[SevenNet-l3i5 (machine-learned potential)] Cs₂OsCl₅Br (I4mm): volume = 33.9 A^3/atom
[r²SCAN] BIn3Sb2As2 (Cmm2): volume = 27.2 A^3/atom
[r²SCAN] Cr₅NiS₈ (P1̄) (remark: not the ground state; doubtful): volume = 16.8 A^3/atom
[r²SCAN] Al₄GaN₃As₂ (P1): volume = 14.5 A^3/atom
[GGA-PBEsol] Sr₂YScAg₂S₂Se₄ (C2/m): volume = 22.8 A^3/atom
[GGA-PBEsol] Sc3Ag2RhGe3 (Amm2): volume = 17.3 A^3/atom
[GGA-PBEsol] Sr₃Mg₂ (P4/mmm): volume = 38.7 A^3/atom
[r2SCAN+D3(BJ)] TiSn₂S₂SeTe₃ (P1): volume = 27.5 A^3/atom
[r²SCAN] BaLaCuS₃ (P2₁/m): volume = 26.4 A^3/atom
[MACE-MPA-0+D3(BJ) (machine-learned potential)] lanthanum scandate (P6̄m2): volume = 18.6 A^3/atom; vs expt.: LaScO3 (Pnma): volume 13.31 Å³/atom (diffraction)
[GFN1-xTB (tight binding)] W₃S₅Te (Cm) (remark: doubtful: it relaxed to a cell whose proportions differ from the given one's by over 8%): volume = 17.5 A^3/atom
[bond-order (force field)] ordered CdSe₀.₇₅Te₀.₂₅ (R3m): volume = 29.0 A^3/atom
[GGA-PBEsol] molybdenum diarsenide (C2/m): volume = 16.6 A^3/atom; vs expt.: MoAs2 (C2): volume 16.77 Å³/atom (diffraction)
[r2SCAN+SOC] PdAu₁₂In₆ (R3̄): volume = 19.2 A^3/atom
[MACE-MPA-0 (machine-learned potential)] Ti₆Ru₅Ir (Immm): volume = 14.6 A^3/atom
[GGA-PBEsol] Sr₂ZnPBi (Cmc2₁): volume = 28.1 A^3/atom